Simulation summary

Crystal & Space group & Theory & Remark & Result & experiment \\
\hline
Cu6SnWSe8 & F-43m & DFT-PBEsol & - & shear modulus (Hill average) 21.33 GPa; Young's modulus (Hill average) 56.70 GPa; elastic constant C11 74.88 GPa; elastic constant C12 45.34 GPa; elastic constant C44 27.30 GPa; Poisson's ratio (Hill average) 0.329 & - \\
Y4Ti4Ga3Ge & I4mm & DFT-r2SCAN & doubtful & shear modulus (Hill average) 48.48 GPa; Young's modulus (Hill average) 120.7 GPa; elastic constant C11 183.7 GPa; elastic constant C12 16.52 GPa; elastic constant C13 42.69 GPa; elastic constant C33 138.7 GPa & - \\
KLi3TiS4 & P-43m & PET-MAD-S 1.6+D3(BJ) (machine-learned potential) & - & shear modulus (Hill average) 6.72 GPa; Young's modulus (Hill average) 18.62 GPa; elastic constant C11 46.13 GPa; elastic constant C12 17.28 GPa; elastic constant C44 3.80 GPa; Poisson's ratio (Hill average) 0.385 & - \\
Be2PN3 & Cmc21 & PET-OMAD-S (machine-learned potential) & - & shear modulus (Hill average) 174.9 GPa; Young's modulus (Hill average) 414.8 GPa; highest zone-centre vibration of the computed cell 1015 cm⁻¹; Poisson's ratio (Hill average) 0.186; longitudinal speed of sound in a polycrystal 11.85 km/s; transverse speed of sound in a polycrystal 7.362 km/s & - \\
ordered Hf0.25Zr0.75Cl2 & R3m & PET-OMat-S+D3(BJ) (machine-learned potential) & - & shear modulus (Hill average) 27.70 GPa; Young's modulus (Hill average) 68.02 GPa; elastic constant C11 149.8 GPa; elastic constant C12 17.37 GPa; elastic constant C13 10.65 GPa; elastic constant C33 49.28 GPa & - \\
Ba2TiSnSe6 & Fm-3m & DFT-PBEsol & - & shear modulus (Hill average) 21.81 GPa; Young's modulus (Hill average) 57.71 GPa; elastic constant C11 93.66 GPa; elastic constant C12 34.62 GPa; elastic constant C44 17.78 GPa; Poisson's ratio (Hill average) 0.323 & - \\
TiTaW4 & Cmmm & PET-OMAD-S (machine-learned potential) & - & shear modulus (Hill average) 82.24 GPa; Young's modulus (Hill average) 220.5 GPa; Poisson's ratio (Hill average) 0.341; longitudinal speed of sound in a polycrystal 4.514 km/s; transverse speed of sound in a polycrystal 2.219 km/s; elastic Debye temperature 294.5 K & - \\
Sn2GeSi & R3m & GFN1-xTB (tight binding) & - & shear modulus (Hill average) 20.51 GPa; Young's modulus (Hill average) 55.71 GPa; elastic constant C11 96.32 GPa; elastic constant C12 51.98 GPa; elastic constant C13 48.59 GPa; elastic constant C33 98.31 GPa & - \\
SnPt3O8 & C2/m & PET-OMAD-S (machine-learned potential) & - & shear modulus (Hill average) 89.69 GPa; Young's modulus (Hill average) 234.3 GPa; highest zone-centre vibration of the computed cell 747.0 cm⁻¹; energy of mixing from PtO2 and SnO2 in the Pnnm structure 26.86 meV/atom; Poisson's ratio (Hill average) 0.306; longitudinal speed of sound in a polycrystal 5.538 km/s & - \\
ordered Si0.875Sn0.125 & I-42m & DFT-r2SCAN & - & shear modulus (Hill average) 61.11 GPa; Young's modulus (Hill average) 148.8 GPa; elastic constant C11 149.9 GPa; elastic constant C12 56.46 GPa; elastic constant C13 56.84 GPa & - \\
YHfPt4Ga2 & P-6m2 & PET-OMat-S (machine-learned potential) & - & shear modulus (Hill average) 50.41 GPa; Young's modulus (Hill average) 135.7 GPa; elastic constant C11 229.6 GPa; elastic constant C12 131.6 GPa; elastic constant C13 97.08 GPa; elastic constant C33 219.1 GPa & - \\
ZrVSi2O7 & C2 & CHGNet 0.3.0 (machine-learned potential) & - & shear modulus (Hill average) 41.19 GPa; Young's modulus (Hill average) 111.2 GPa; Poisson's ratio (Hill average) 0.350; longitudinal speed of sound in a polycrystal 6.807 km/s; transverse speed of sound in a polycrystal 3.269 km/s; elastic Debye temperature 475.9 K & - \\
CsClF6 & R-3 & SevenNet-l3i5 (machine-learned potential) & - & shear modulus (Hill average) 5.02 GPa; Young's modulus (Hill average) 13.21 GPa; elastic constant C11 14.73 GPa; elastic constant C12 6.96 GPa; elastic constant C13 9.22 GPa; elastic constant C33 36.73 GPa & - \\
Li2CdSiSe4 & I-4 & PET-OMat-S+D3(BJ) (machine-learned potential) & - & shear modulus (Hill average) 15.07 GPa; Young's modulus (Hill average) 40.02 GPa; elastic constant C11 51.94 GPa; elastic constant C12 28.77 GPa; elastic constant C13 33.59 GPa; elastic constant C33 53.03 GPa & - \\
Na2ScInI4Br2 & P-1 & SevenNet-l3i5 (machine-learned potential) & - & shear modulus (Hill average) 5.05 GPa; Young's modulus (Hill average) 13.14 GPa; Poisson's ratio (Hill average) 0.302; longitudinal speed of sound in a polycrystal 2.186 km/s; transverse speed of sound in a polycrystal 1.165 km/s; elastic Debye temperature 114.3 K & - \\
Y4SiSeS2 & P2/m & PET-OMat-S (machine-learned potential) & - & shear modulus (Hill average) 45.90 GPa; Young's modulus (Hill average) 114.7 GPa; Poisson's ratio (Hill average) 0.250; longitudinal speed of sound in a polycrystal 5.371 km/s; transverse speed of sound in a polycrystal 3.102 km/s; elastic Debye temperature 360.9 K & - \\
MgHg3O4 & I4/mmm & MACE-MPA-0 (machine-learned potential) & - & shear modulus (Hill average) 23.70 GPa; Young's modulus (Hill average) 66.02 GPa; elastic constant C11 154.5 GPa; elastic constant C12 136.6 GPa; elastic constant C13 89.04 GPa; elastic constant C33 90.73 GPa & - \\
ordered CsAlSe1.5S0.5 & Pm & DFT-PBEsol & - & shear modulus (Hill average) 5.35 GPa; Young's modulus (Hill average) 14.15 GPa; highest zone-centre vibration of the computed cell 471.4 cm⁻¹; energy of mixing from CsAlS2 and CsAlSe2 in the Ama2 structure -2.434 meV/atom; Poisson's ratio (Hill average) 0.323; longitudinal speed of sound in a polycrystal 2.457 km/s & - \\
AgCuCdGeSe2S2 & C2 & DFT-PBEsol & - & shear modulus (Hill average) 20.74 GPa; Young's modulus (Hill average) 56.36 GPa; highest zone-centre vibration of the computed cell 335.5 cm⁻¹; energy of mixing from AgCuCdGeSe4 and AgCuCdGeS4 in the I-4 structure 5.245 meV/atom; Poisson's ratio (Hill average) 0.358; longitudinal speed of sound in a polycrystal 4.182 km/s & - \\
Ti2CoAl8 & P4/mmm & EAM (force field) & - & shear modulus (Hill average) 21.54 GPa; Young's modulus (Hill average) 58.38 GPa; elastic constant C11 89.74 GPa; elastic constant C12 58.28 GPa; elastic constant C13 56.44 GPa; elastic constant C33 83.13 GPa & - \\
wurtzite boron phosphide & - & DFT-r2SCAN & - & shear modulus (Hill average) 175.9 GPa; Young's modulus (Hill average) 392.6 GPa; elastic constant C11 430.3 GPa; elastic constant C12 57.10 GPa; elastic constant C13 19.74 GPa; elastic constant C33 481.1 GPa & BP (F-43m): shear modulus = 136 GPa, Young's modulus = 324 GPa \\
ordered SnSi1.5Ge0.5C2 & P3m1 & PET-MAD-S 1.6 (machine-learned potential) & - & shear modulus (Hill average) 91.98 GPa; Young's modulus (Hill average) 226.8 GPa; elastic constant C11 253.5 GPa; elastic constant C12 81.71 GPa; elastic constant C13 66.94 GPa; elastic constant C33 343.6 GPa & - \\
MgMoAu2 & P4/mmm & PET-OMat-S (machine-learned potential) & - & shear modulus (Hill average) 38.76 GPa; Young's modulus (Hill average) 105.4 GPa; elastic constant C11 158.0 GPa; elastic constant C12 95.91 GPa; elastic constant C13 118.5 GPa; elastic constant C33 144.8 GPa & - \\
SeAs2O6F2 & P-3 & SevenNet-l3i5+D3(BJ) (machine-learned potential) & - & shear modulus (Hill average) 18.60 GPa; Young's modulus (Hill average) 45.31 GPa; elastic constant C11 69.95 GPa; elastic constant C12 15.46 GPa; elastic constant C13 13.73 GPa; elastic constant C33 31.90 GPa & - \\
Cs2Zn3Zr2S8 & P-1 & MACE-MPA-0+D3(BJ) (machine-learned potential) & - & shear modulus (Hill average) 10.96 GPa; Young's modulus (Hill average) 29.11 GPa; Poisson's ratio (Hill average) 0.328; longitudinal speed of sound in a polycrystal 3.369 km/s; transverse speed of sound in a polycrystal 1.706 km/s; elastic Debye temperature 191.1 K & - \\
PoTe3Se8 & P2/m & vdW-DF2 & - & shear modulus (Hill average) 11.09 GPa; Young's modulus (Hill average) 28.85 GPa; highest zone-centre vibration of the computed cell 186.1 cm⁻¹; energy of mixing from TeSe2 and PoSe2 in the R-3m structure 1.362 meV/atom; Poisson's ratio (Hill average) 0.301 & - \\
D019 trititanium aluminide & - & DFT-r2SCAN & - & shear modulus (Hill average) 63.15 GPa; Young's modulus (Hill average) 161.5 GPa; elastic constant C11 197.4 GPa; elastic constant C12 94.09 GPa; elastic constant C13 66.65 GPa; elastic constant C33 245.2 GPa & shear modulus = 59 GPa, Young's modulus = 145 GPa (polycrystal, 298 K, stoichiometric binary), C11 = 183.2 GPa (single crystal, rectangular parallelepiped resonance), C12 = 89 GPa (single crystal, rectangular parallelepiped resonance), C13 = 62.6 GPa (single crystal, rectangular parallelepiped resonance), C33 = 225.1 GPa (single crystal, rectangular parallelepiped resonance) \\
V3Fe5 & R32 & PET-OMat-S (machine-learned potential) & - & shear modulus (Hill average) 81.47 GPa; Young's modulus (Hill average) 210.3 GPa; elastic constant C11 278.8 GPa; elastic constant C12 112.3 GPa; elastic constant C13 118.7 GPa; elastic constant C33 252.3 GPa & - \\
Hg2PdCu3 & P-3m1 & PET-OMat-S (machine-learned potential) & - & shear modulus (Hill average) 14.58 GPa; Young's modulus (Hill average) 41.92 GPa; highest zone-centre vibration of the computed cell 164.9 cm⁻¹; energy of mixing from PdCu and HgCu in the Pm-3m structure -20.59 meV/atom; Poisson's ratio (Hill average) 0.438; longitudinal speed of sound in a polycrystal 3.252 km/s & - \\
ordered Ba0.2Ca0.8Te & C2/m & MACE-MPA-0 (machine-learned potential) & - & shear modulus (Hill average) 22.25 GPa; Young's modulus (Hill average) 54.76 GPa; Poisson's ratio (Hill average) 0.230; longitudinal speed of sound in a polycrystal 3.790 km/s; transverse speed of sound in a polycrystal 2.243 km/s; elastic Debye temperature 225.9 K & - \\
HgSiAsH & P3m1 & rev-vdW-DF2 & - & shear modulus (Hill average) 11.15 GPa; Young's modulus (Hill average) 28.08 GPa; elastic constant C11 75.56 GPa; elastic constant C12 15.70 GPa; elastic constant C13 5.36 GPa & - \\
BaSr2CaPt & P4/mmm & MACE-MPA-0 (machine-learned potential) & - & shear modulus (Hill average) 11.97 GPa; Young's modulus (Hill average) 30.70 GPa; elastic constant C11 49.28 GPa; elastic constant C12 10.14 GPa; elastic constant C13 13.29 GPa; elastic constant C33 39.76 GPa & - \\